Compound & Space group & System & Theory & Remark & Calculated E$_{g}$^dir [eV] & lab value \\
\hline
TiSSe & No. 160 & two-dimensional crystal, thickness of 3 layers & r²SCAN & doubtful: the smearing may have much effect on the result & 0.899 & - \\
CsCl-type CsAu & Pm-3m & (110) surface, 9.3 Å film & HSE06@PBE & - & 1.923 & - \\
Ge$_{2}$Sb$_{4}$Se$_{3}$Te$_{5}$ & No. 8 & - & r²SCAN & - & 0.527 & - \\
ordered PbS$_{0.5}$Se$_{0.5}$ & No. 166 & - & HSE06@PBE & - & 0.594 & PbS0.5Se0.5 (alloy, Fm-3m): band gap 0.33 eV (300 K) \\
CuGaS2 & Pmn21 & (100) surface, 3.8 Å film & PBE+D3 & - & 1.133 & bulk CuGaS2 (chalcopyrite, I-42d): band gap 2.4 eV (direct) \\
aluminum orthotantalate & No. 12 & - & PBE0@PBE & - & 7.008 & - \\
clinopyroxene MgGeO3 & C2/c & (001) surface, 7.7 Å film & vdW-DF & - & 1.647 & bulk MgGeO3 (Pbca): optical gap 5.68 eV (polycrystal, 295 K, diffuse reflectance) \\
ordered Hf$_{0.5}$Zr$_{0.5}$S$_{2}$ & No. 12 & two-dimensional crystal, 1-layer-thick film & PBE0@PBE & - & 2.798 & - \\
indium(II) sulfide & No. 12 & - & HSE03 & - & 1.962 & InS (Pnnm): smallest direct gap 2.44 eV (single crystal, 300 K, optical measurements) \\
silicon(IV) oxide & No. 9 & - & HSE06@PBE & - & 7.532 & SiO2 (P42/mnm): optical gap 8.75 eV (single crystal, 290 K, optical absorption threshold) \\
ordered Sn$_{0.5}$Ge$_{0.5}$O$_{2}$ & No. 88 & - & HSE06@PBE & - & 2.549 & - \\
h-magnesium monoxide & No. 194 & (11$\bar{2}$0) face, 8.7 Å thick film & HSE06@PBE & - & 4.613 & bulk MgO (Fm-3m): band gap 7.8 eV \\
SnSi2Ge3 & I-4m2 & (100) surface, 8.1 Å film, hydrogen-capped & RPBE & - & 1.011 & - \\
MoSTe & P-3m1 & sheet, 4 layers & HSE06@PBE & - & 1.853 & - \\
ScSbSe2Te & R3m & sheet, 1 layer & HSE & - & 1.809 & - \\
BiSbSe$_{2}$Te & No. 160 & two-dimensional crystal, 1-layer-thick film & HSE03 & - & 1.628 & bulk BiSbSe2Te (tetradymite solid solution, R-3m): band gap 0.3 eV (77 K, scanning tunneling spectroscopy) \\